DFT results

Within PET-MAD-S 1.6 (machine-learned potential), TaTiN (space group P-3m1) is found to have a VRH shear modulus G of 103.8 GPa, a Young's modulus (Voigt–Reuss–Hill average) of 264.6 GPa, an elastic stiffness constant C$_{11}$ of 349.4 GPa, an elastic stiffness constant C$_{12}$ of 100.4 GPa, an elastic stiffness constant C$_{13}$ of 124.4 GPa and an elastic stiffness constant C$_{33}$ of 361.9 GPa.

Within DFT-PBEsol, ZnHfN$_2$ (zinc hafnium nitride) (space group P3m1, #156) is found to have a theoretical energy gap of 2.29 eV.

Within DFT-PBEsol, IrRhCdPb (space group F-43m) is found to have an atomic volume of 17.1 Å³/atom.

In2Al5As4Sb3 (space group R3m) was studied in DFT-HSE06, where its atomic volume equals 27.1 Å³/atom.

Within DFT-r2SCAN, SrAgIn (space group Imm2) (-1.5% biaxial strain in the (001) plane) is found to have a cell length a of 4.901 Å, a unit-cell edge length b of 7.876 Å, a length of lattice vector c of 8.439 Å, a crystallographic density D$_x$ of 6.327 g/cm^3, an average nearest-neighbor distance ⟨d$_{NN}$⟩ of 3.033 Å and a shortest Ag nearest-neighbour distance of 2.851 Å. In experiments on SrAgIn (Imm2), a = 4.959, b = 7.947, c = 8.519 Å (X-ray diffraction, on the paper's own axes).

Ba$_2$CN$_2$Br$_2$ (space group C2/m, #12) ((001) in-plane biaxial strain of -0.5%) was studied in DFT-PBEsol, where its wavenumber of the lowest-lying optical phonon at the Brillouin zone centre (negative if imaginary) equals 60.54 cm^-1, its average high-frequency dielectric constant equals 3.504 and its directionally averaged long-wavelength refractive index equals 1.872.

Within PET-MAD-S 1.6 (machine-learned potential), CaZn$_3$Se$_4$ (calcium zinc selenide) (space group P$\bar{4}$3m, #215) is found to have a ΔE$_f$ of -1.08 eV/atom.

Within DD-RSH-CAM, Al$_2$GeSe (space group I$\bar{4}$2d, #122) ((001) in-plane biaxial strain of +1%) is found to have a theoretical smallest valence-to-conduction band gap at the same k-point of 1.989 eV.

ScInTe$_3$ (scandium indium telluride) (space group Cmc2$_1$, #36) was studied in r²SCAN+D3(BJ), where its hole effective mass m$_h$* harmonically averaged over directions equals 0.413 m0.

NaSnAs (sodium tin arsenide) (space group P3m1, #156) was studied in LC-ωPBE, where its theoretical energy gap equals 4.80 eV. When NaSnAs (P63mc) is measured, the band gap is 0.65 eV (powder, diffuse reflectance).

Within DFT-PBEsol, VMoSi$_2$ (vanadium molybdenum silicide) (space group Pmm2, #25) is found to have a crystallographic density D$_x$ of 6.176 g/cm^3, an average nearest-neighbor distance ⟨d$_{NN}$⟩ of 2.509 Å, a cell length a of 3.011 Å, a unit-cell edge length b of 3.773 Å, a length of lattice vector c of 4.807 Å and a ⟨d$_{NN}$⟩ (V site, 12-fold coordination) of 2.698 Å.

In2PSb (space group P3m1) was studied in PET-MAD-S 1.6 (machine-learned potential), where its ΔE$_f$ equals -0.24 eV/atom.

Within DFT-PBEsol, intermetallic NbMo$_2$Pt (space group P4/mmm, #123) (remark: without LO-TO splitting) is found to have a maximum zone-center phonon frequency (no LO-TO splitting) of 254 cm^-1.

K$_3$ScCl$_6$ (potassium scandium chloride) (space group R$\bar{3}$, #148) (+1.6% axial strain in the [0001] direction) was studied in MACE-MPA-0 (machine-learned potential) (remark: without LO-TO splitting), where its maximum zone-center phonon frequency (no LO-TO splitting) equals 268 cm^-1.

YNi$_2$GeAs (space group I4mm, #107) was studied in DFT-PBEsol, where its atomic volume equals 15.5 Å³/atom.

Within PBEsol+D3(BJ), Zn$_3$CdIn$_2$P$_2$N$_8$ (space group P1, #1) (remark: doubtful: it includes the strain energy of another functional's geometry) is found to have a ΔE$_f$ of -0.36 eV/atom.

TaNiSi (tantalum nickel silicide) (space group F$\bar{4}$3m, #216) was studied in HISS (remark: without LO-TO splitting), where its maximum zone-center phonon frequency (no LO-TO splitting) equals 322 cm^-1.

Within DFT-PBEsol, SrCuLaSe3 (space group P21/m) is found to have a compression modulus of 49 GPa.

Within DFT-PBEsol, intermetallic PtAgCuAl (space group P4$_2$/mmc, #131) is found to have a wavenumber of the lowest-lying optical phonon at the Brillouin zone centre (negative if imaginary) of 75.30 cm^-1.

Within MS-B86bl, SnPtS$_2$Te$_2$ (space group P2/m, #10) (-2.4% axial strain in the [100] direction) is found to have a theoretical smallest valence-to-conduction band gap at the same k-point of 0.300 eV.

HfSnS$_2$Se$_2$ (space group P$\bar{3}$m1, #164) was studied in PET-MAD-S 1.6+D3(BJ) (machine-learned potential), where its elastic stiffness constant C$_{44}$ equals 12.35 GPa and its ν$_{VRH}$ equals 0.244.

intermetallic BaAu$_2$Sn$_2$ (space group P2$_1$/m, #11) was studied in DFT-PBEsol, where its atomic volume equals 25.5 Å³/atom. As measured, BaAu2Sn2 (P4/nmm) has a volume of 25.76 Å³/atom (273 K, diffraction).

Within DFT-r2SCAN, LaCo$_2$B$_2$ (lanthanum cobalt boride) (space group I4/mmm, #139) ((001) in-plane biaxial strain of -1%) is found to have a bulk resistivity at room temperature of 21.8 μΩ-cm. When unstrained LaCo2B2 (I4/mmm) is measured, the resistivity is 70 μΩ cm (polycrystal, 300 K, DC four-probe).

Within WC, MgCd2HgO4 (space group Cmmm) is found to have a compression modulus of 143 GPa.

Within MS2, HgMgSe2 (space group Pmc21) (+3.6% biaxial strain in the (001) plane) is found to have a theoretical smallest valence-to-conduction band gap at the same k-point of 0.901 eV.

Within DFT-PBEsol, CsBaF3 (space group R3c) is found to have a ΔE$_f$ of -3.36 eV/atom.

Within DFT-HSE06, Ga$_5$Al$_3$Sb$_8$ (gallium aluminum antimonide) (space group Amm2, #38) is found to have a ΔE$_f$ of -0.26 eV/atom.

Within rVV10, AsF$_4$ (space group P1, #1) (pressurized to 6 GPa) is found to have a wavenumber of the lowest-lying optical phonon at the Brillouin zone centre (negative if imaginary) of 68.56 cm^-1.

GaAl$_2$BAs$_4$ (space group P3m1, #156) was studied in DFT-HSE06, where its theoretical energy gap equals 0.75 eV.

La3In2 (space group Immm) (-3.6% biaxial strain in the (010) plane) was studied in DFT-HSE06 (remark: without LO-TO splitting), where its maximum zone-center phonon frequency (no LO-TO splitting) equals 153 cm^-1.

Within DFT-HSE06, intermetallic VNi$_2$Ga (space group Fm$\bar{3}$m, #225) (remark: without LO-TO splitting) is found to have a maximum zone-center phonon frequency (no LO-TO splitting) of 234 cm^-1.

Within DFT-PBEsol, Pt$_2$CdB (platinum cadmium boride) (space group P$\bar{3}$m1, #164) is found to have a basal-plane resistivity scaling figure of merit (ρ$_{0λ}$) of 24.62 10⁻¹⁶ Ω m² and a ρλ along the c-axis of 10.90 10⁻¹⁶ Ω m².